Calculated properties

molybdenum ditelluride (MoTe2), 2D sheet
functional: PBEsol
a: 3.483 Å
average distance from each atom to its closest neighbor: 2.700 Å
height difference Δz between the highest and lowest atoms: 3.605 Å

CsCl-type cesium hydride, +0.75% shear strain between [110] and [001]
functional: LDA
calculated direct band gap: 2.464 eV
lab value: CsH (Fm-3m): band gap = 4.4 eV (at zero pressure)

Sc4InN5 [Immm], -1.5% biaxial strain in the (001) plane
functional: r2SCAN
strain energy: 8.235 meV atom⁻¹
average of the two in-plane principal stresses (tension taken as positive): -7.298 GPa

1T-zirconium diselenide [P-3m1]
functional: LDA
remark: doubtful: it includes the strain energy of another functional's geometry
formation energy from the elements: -1.34 eV per atom

AuGaTe2 [I4/mcm], on the lattice of InGaTe2
functional: PBEsol
average distance from each atom to its closest neighbor: 2.896 Å
average distance from the Au site to its 4 nearest neighbors: 2.724 Å

Ga4SbAs3 [P-43m]
functional: PBEsol
atomic volume: 24.1 Å³ per atom

Mn3CoNi8 [P4/mmm], +3.38% shear strain between [001] and [100]
functional: LDA
calculated band-gap energy: 0.00 eV

Fe2Co2Ni [R3m], -4.5% biaxial strain in the (0001) plane
functional: PBE
atomic volume: 10.5 Å³ per atom

LiLaSb2O7 [I-4m2]
functional: vdW-DF-cx
remark: doubtful: the gap is so narrow that the bands may be crossed or inverted
calculated band-gap energy: 0.08 eV

orthorhombic barium orthosilicate, +0.75% biaxial strain in the (010) plane
functional: PBEsol
atomic volume: 15.8 Å³ per atom
lab value: unstrained Ba2SiO4 (Pnma): volume = 15.84 Å³/atom (diffraction)

TaNb2CN2 [Cm]
functional: PBE
a: 7.734 Å
b-axis length: 2.989 Å
c: 5.924 Å
volumetric mass density: 10.12 g/cm^3
average distance from each atom to its closest neighbor: 2.236 Å
conventional unit cell angle β: 102.9 degrees

LiNbNCl [P-6m2]
functional: MACE-MPA-0 (machine-learned potential)
formation energy from the elements: -0.84 eV per atom